## Sc5ZrN4 (P2/m), neutral vacancy on the N sublattice
r²SCAN+rVV10 results
M_tot(with vacancy) − M_tot(pristine): 0.76 μ_B

## FeTiN2 (Fd-3m)
revTPSS results
E_f: -0.78 eV/atom

## ScSbS3 (P21/m)
DD-RSH-CAM with spin-orbit coupling results
offset of the lowest direct gap above the band gap calculated with DD-RSH-CAM: 0.42 eV

## ZnGeMoO6 (Pbcn), (010) surface plane, slab: large
the study of adsorption in HSE06 (starting from r²SCAN's structures) results
OH adsorption energy (HSE06): 2.52 eV

## GaPO4 (gallium orthophosphate) (P21/c)
hybrid DFT (HSE06) results
E_f: -2.25 eV/atom
experimental value: GaPO4 (trigonal, P3121): formation enthalpy = -1413 kJ/mol

## LiScCo2Sn2 (P-3m1)
DFT (r2SCAN) results
total magnetic moment per atom: 0.00 μB/atom

## NiWTe4 (P21/m)
r²SCAN+rVV10 results
density: 8.30 g/cm^3
formation energy with respect to competing phases: 56 meV/atom
cohesive energy per atom: 4.01 eV/atom
density of states at the Fermi level: 0.52 per eV per atom

## Ni12Sb3As2 (P2/m)
r²SCAN+rVV10 results
shear modulus G: 42 GPa
modulus of elasticity: 118 GPa

## Cu4TaW3O16 (P1)
DFT (r2SCAN) results
incompressibility: 140 GPa

## Pd3AuN (Pm-3m)
DFT (r2SCAN) results
incompressibility: 189 GPa

## monoclinic Cu2SiS3 (Cc)
DFT (r2SCAN) results
ion-clamped dielectric constant (r²SCAN): 7.89

## HfCoCuSn (F-43m), (110) surface plane
DFT (r2SCAN) results
workfunction: 4.49 eV

## HfO2 (hafnium dioxide) (Pnma)
DFT (r2SCAN) results
E_f: -3.67 eV/atom
experimental value: HfO2 (monoclinic, P21/c): formation enthalpy = -1144.7 kJ/mol (298 K)

## Li2SrSiO4 (lithium strontium orthosilicate) (Ama2)
r²SCAN+U, at the ground state's structure results
estimated energy separation from the Ce³⁺ 5d state to the conduction band minimum: 1.38 eV

## calcium acetylide-II
hybrid DFT (HSE06) results
calculated band gap: 3.28 eV

## cubic potassium hexafluoroantimonate(V)
hybrid DFT (HSE06) results
calculated Eg (direct): 7.86 eV

## CaBiZnVO6 (Ama2)
DFT (r2SCAN) results
total magnetic moment per atom: 0.00 μB/atom

## SiTe2 (I41/a)
r²SCAN+rVV10 results
density: 3.91 g/cm^3
formation energy with respect to competing phases: 65 meV/atom
cohesive energy per atom: 3.29 eV/atom
experimental value: SiTe2 (phase not stated): density = 4.39 g/cm³

## ZnMnTeO6 (P-31c)
r²SCAN+U results
largest local moment: 2.59 μ_B
μ0M: 0.00 T
ferromagnetic stabilization energy relative to the lowest competing magnetic order: -2 meV per magnetic atom

## Sc3PdCu (P4/nmm), (001) surface
DFT (r2SCAN) results
specific surface energy: 1.13 J m⁻²

## LiTcP (P4/nmm)
DFT (r2SCAN) results
E_f: -0.62 eV/atom

## Rh7Sn (Fm-3m)
DFT (r2SCAN) results
total magnetic moment per atom: 0.00 μB/atom

## Mo3S4 (R-3)
DFT (r2SCAN) results
V/N: 19.3 Å^3/atom
experimental value: volume = 18.99 Å³/atom (diffraction)

## Cu2Nb2Se3S (P21/c)
hybrid DFT (HSE06) results
calculated Eg (direct): 0.62 eV
calculated band gap with SOC: 0.29 eV